Simulation summary

AlBP₂ [R3m]; MACE-MPA-0 (machine-learned potential); volume per atom 16.1 Å³/atom
tetragonal strontium hafnium oxide [I4/mcm]; MACE-MPA-0 (machine-learned potential); volume per atom 13.9 Å³/atom
ZrTe2 [P-3m1]; r2SCAN+rVV10; volume per atom 31.0 Å³/atom
Ga₂AlSb₃ [Imm2], under an applied pressure of 1.5 GPa; PET-MAD-S 1.6+D3(BJ) (machine-learned potential); volume per atom 27.9 Å³/atom
HfVO₄ [P4̄2₁m], (001) biaxial strain, ε = +2%; MACE-MPA-0 (machine-learned potential); volume per atom 11.8 Å³/atom
MgCeRu₂O₆ [R32], under an applied pressure of 2 GPa; MACE-MPA-0 (machine-learned potential); volume per atom 11.3 Å³/atom
chalcopyrite CuGaSe2 [I-42d], +2% uniaxial strain along [110]; GGA-PBEsol; volume per atom 21.7 Å³/atom [observed: unstrained CuGaSe2 (I-42d): volume 21.76 Å³/atom (293 K, diffraction)]
Nb₂Si₃C₅ [R3m]; GGA-PBEsol; volume per atom 11.8 Å³/atom
IrAg [Cmmm]; r²SCAN; volume per atom 15.8 Å³/atom
Hf₃NbO₈ [P4/mmm]; MACE-MPA-0 (machine-learned potential); volume per atom 10.8 Å³/atom
Rb₆ScAlO₆ [Cm]; GGA-PBE; volume per atom 21.6 Å³/atom
MnFe₂Pd₂Ni₇ [P4mm], (001) biaxial strain, ε = +2%; GGA-PBEsol; volume per atom 11.7 Å³/atom